Computed values

(010)-oriented monoclinic MoVH surface (Cm), slab thickness = 6.3 Å; AM05; electron work function: 3.54 eV
dicobalt boride, (101) film, ~8 Å thick; optB88-vdW; electron work function: 4.72 eV
CaSi2, (11-20) film, about 12 Å thick, with Sr for the outermost Ca; PBEsol+D3(BJ); electron work function: 3.49 eV
trigonal HfSeTe (P3m1), sheet, number of layers: 4; optB88-vdW (remark: doubtful); electron work function: 4.92 eV
(10-10)-oriented delafossite copper indium oxide surface, slab thickness = 3.9 Å; PBE+D3(BJ); electron work function: 5.27 eV
(100)-oriented orthorhombic platinum silicide surface (Pnma), slab thickness = 5.6 Å; rev-vdW-DF2; electron work function: 5.32 eV [measured: PtSi (Pnma): work function 4.97 eV]
(10-11)-oriented trigonal NiFe2 surface (P-3m1), slab thickness = 5.9 Å; GGA-PBEsol; electron work function: 4.99 eV
PdTaNbSe6 (Cm), sheet, 2 layers; GGA-PBE; electron work function: 5.17 eV
AuAg3 (P63/mmc), (0001) surface, 4.7 Å film; LDA; electron work function: 5.11 eV
(001)-oriented simple cubic germanium surface, slab thickness = 8.1 Å; r²SCAN; electron work function: 4.53 eV [measured: Ge (diamond, Fd-3m): work function 4.7 eV ((001) face, UPS)]
(010)-oriented monoclinic NbTiCN surface (C2/m), slab thickness = 4.6 Å; GGA-PBEsol; electron work function: 3.86 eV
(100)-oriented monoclinic Al4RuOs surface (C2/m), slab thickness = 4.2 Å; GGA-PBE; electron work function: 3.42 eV
(11-20)-oriented rhombohedral ordered In0.5Ga0.5N surface (R-3m), slab thickness = 7.8 Å; optB88-vdW; electron work function: 4.78 eV
BiSb3Se2Te4, Sb-site Ti (site 2 of 3) in a sheet, 1 in every 6 substituted; GGA-PBE (remark: doubtful); electron work function: 4.29 eV
(010)-oriented monoclinic NiPtGe2 surface (P21/m), slab thickness = 7.2 Å; GGA-PBEsol; electron work function: 4.75 eV
Sc2Se2Te, Bi substituting for Te in a sheet, 1 in 7; GGA-PBEsol; electron work function: 5.75 eV
(010)-oriented orthorhombic Pd3Rb2Se4 surface (Fddd), slab thickness = 5.7 Å; revPBE; electron work function: 3.05 eV
InBiPCl (R3m), sheet, 2 layers; PBE+D3 (remark: doubtful); electron work function: 5.52 eV
(11-20)-oriented trigonal PtSeTe surface (P3m1), slab thickness = 5.9 Å; r²SCAN; electron work function: 5.32 eV
(100)-oriented monoclinic Ti3Zr2HfN6 surface (C2/m), slab thickness = 14.0 Å; r²SCAN; electron work function: 2.66 eV
Pb2SSe (R-3m), (11-20) surface, 6.4 Å film; revPBE; electron work function: 4.17 eV
(11-20)-oriented hexagonal W2TiCN2 surface (P-6m2), slab thickness = 7.2 Å; r²SCAN; electron work function: 4.46 eV
HfNbC2, (11-20) film, about 8 Å thick ({110} on the underlying cubic axes), with V for the outermost Nb; GGA-PBEsol; electron work function: 3.91 eV
Hf3Zr2N5 (Immm), (010) surface, 6.8 Å film; GGA-PBEsol; electron work function: 2.23 eV
HfTiSi2 (R-3m), (11-20) surface, 3.8 Å film; GGA-PBE; electron work function: 4.44 eV
(001)-oriented monoclinic Al3Ag surface (C2/m), slab thickness = 14.4 Å; GGA-PBEsol; electron work function: 4.17 eV
(10-10)-oriented trigonal Sn2NiAg surface (P-3m1), slab thickness = 3.6 Å; LDA; electron work function: 4.38 eV
(110)-oriented bcc vanadium surface, slab thickness = 4.2 Å; GGA-PBE; electron work function: 4.65 eV [measured: V (Im-3m): work function 4.44 eV (contact potential)]
(100)-oriented monoclinic Ca5Sr surface (C2/m), slab thickness = 13.0 Å; GGA-PBEsol; electron work function: 1.56 eV
(010)-oriented orthorhombic ordered Zr0.5Ti0.5Si2 surface (Amm2), slab thickness = 5.4 Å; r²SCAN; electron work function: 4.42 eV
(100)-oriented ε-SnAg3 surface (Pmmn), slab thickness = 11.9 Å; GGA-PBEsol; electron work function: 4.53 eV
WMoTe4 (Pmn21), sheet, 1 layer; r2SCAN+rVV10; electron work function: 4.67 eV